Computed values

## FeSbTe (space group P2₁/c, No. 14), Va_Fe (q = 0) defect, Fe-rich
r2SCAN results
E_form: 0.85 eV

## calcium silver oxide CaAg₂O₄ (space group I4₁/a, No. 88)
HSE06 results
volume per atom: 12.7 Å3/atom

## lanthanum dititanate (space group Cmc2₁, No. 36)
G0W0 from r2SCAN results
theoretical fundamental band gap from G₀W₀: 4.69 eV
measured: La2Ti2O7 (P21): optical gap = 4.0 eV

## SmAuIn (space group P-62m)
r2SCAN results
volume per atom: 23.6 Å3/atom
measured: volume = 23.16 Å³/atom (diffraction)

## Ba2H2S (space group P-3m1)
r2SCAN+rVV10 results
compression modulus: 37 GPa

## Ba3Sn2As4 (space group P21/c)
r2SCAN+rVV10 results
magnetic moment: 0.00 μ_B/atom

## Y₄AsSe₃ (space group I4/mmm, No. 139)
r2SCAN results
volume per atom: 24.1 Å3/atom

## Sc3HfIr4 (space group P4/mmm)
r2SCAN results
volume per atom: 16.9 Å3/atom

## CaMg3O4 (space group Cmmm)
DD-RSH-CAM results
theoretical E_g: 7.56 eV

## AlB2-type gadolinium diboride
r2SCAN results
compression modulus: 150 GPa

## CdIn4As4Se (space group Pmn21), (010) surface
r2SCAN results
surface energy γ: 0.33 J/m2

## ordered chalcopyrite zinc tin diphosphide
HSE06 results
theoretical smallest direct band-gap energy E_g,dir: 1.68 eV
theoretical band gap with SOC: 1.65 eV
measured: band gap = 1.66 eV (chalcopyrite, at Γ), band gap = 1.6 eV (chalcopyrite, direct, approximate value)

## Sc₅Sb₄Se (space group Immm, No. 71)
r2SCAN+rVV10 results
ΔE_f: -1.27 eV atom⁻¹

## Hf4BN2 (space group Cmcm), neutral N vacancy
r2SCAN results
M_tot(with vacancy) − M_tot(pristine): 0.00 μB

## iron indium molybdenum oxide FeIn₁₁Mo₁₂O₄₈ (space group Cmmm, No. 65)
r2SCAN+U results
remark: the magnetic order is undecided
magnetic moment: 0.10 μ_B/atom

## Sc2NiAg (space group P4/mmm)
r2SCAN results
root mean square Fermi velocity: 5.27 10⁵ m/s
unscreened plasma frequency along a: 5.46 eV
b-axis plasma frequency: 5.46 eV
ω_p,c: 5.39 eV